Sr2Ni4Si3 (space group I-4m2)
functional: GGA-PBEsol
E_f: -0.36 eV/atom

orthorhombic BiSc2Y2Se3 (space group No. 65), in the Y2Sc2BiTe3 lattice
functional: vdW-DF-cx
DOS within ~0.2 eV of EF: 0.609 states/eV per atom

monoclinic Cu5AgNi2 (space group No. 12), +1% uniaxial strain parallel to [001]
functional: HSE
DOS within ~0.2 eV of EF: 0.245 states/eV per atom
spin polarization near EF: -14.31 %
largest atomic spin magnetic moment: 0.875 Bohr magnetons

Y2ScInN (space group P4/mmm)
functional: r²SCAN
DOS within ~0.2 eV of EF: 0.463 states/eV per atom
polycrystalline shear modulus in the Voigt-Reuss-Hill approximation: 72.78 GPa
polycrystalline Young's modulus (Hill): 174.8 GPa
elastic stiffness c11: 198.0 GPa
elastic stiffness c12: 36.11 GPa
elastic stiffness c13: 56.31 GPa

monoclinic Cu8RhCoPt4 (space group No. 10)
functional: GGA-PBEsol
⟨d⟩ from the Rh site to its 12 NNs: 2.604 Å

TiNb6C2N5 (space group Imm2)
functional: SevenNet-0 (machine-learned potential)
remark: without LO-TO splitting
highest phonon wavenumber at q = 0 (without LO–TO splitting): 560 cm-1

tetragonal AlFe5Mn2 (space group No. 139)
functional: MACE-MPA-0 (machine-learned potential)
polycrystalline shear modulus in the Voigt-Reuss-Hill approximation: 71.91 GPa
polycrystalline Young's modulus (Hill): 184.4 GPa
elastic stiffness c11: 281.3 GPa
elastic stiffness c12: 25.21 GPa
elastic stiffness c13: 127.4 GPa
elastic stiffness c33: 154.8 GPa

tetragonal CuPd2Zr (space group No. 139)
functional: MS1
DOS within ~0.2 eV of EF: 0.381 states/eV per atom
Fermi-surface average of vF: 5.275 10⁵ m/s

cubic Zn4RuLu (space group No. 216)
functional: r²SCAN
lattice parameter a: 7.098 Å
D_calc: 9.985 g/cc
average nearest-neighbor distance: 2.636 Å

monoclinic W4S2Te3Se3 (space group No. 6)
functional: HSE
calculated direct gap Eg,dir: 1.535 eV

hexagonal Al3InS4 (space group No. 186), under biaxial strain of +1% in the (0001) plane
functional: r2SCAN+D3(BJ)
atomic volume: 23.0 Å³ per atom

high-temperature V3O5 (space group C2/c), at 5 GPa
functional: GGA-PBEsol
atomic volume: 9.7 Å³ per atom
experiment: V3O5 (C2/c) at ambient pressure: volume = 10.17 Å³/atom (diffraction)

trigonal Sn2TiZr2Se10 (space group No. 156)
functional: r2SCAN+rVV10
atomic volume: 25.3 Å³ per atom

tetragonal In2Ir2La (space group No. 139)
functional: HSE
DOS within ~0.2 eV of EF: 0.429 states/eV per atom

monoclinic NiZr2GeSi (space group No. 12), under biaxial strain of -2.4% in the (001) plane
functional: HISS
calculated electronic band gap: 0.00 eV

C7H5Br2NO2 (space group P-1), -2% uniaxial strain along [001]
functional: r2SCAN+rVV10
atomic volume: 11.8 Å³ per atom
experiment: unstrained C7H5Br2NO2 (P-1): volume = 12.35 Å³/atom (293 K, diffraction)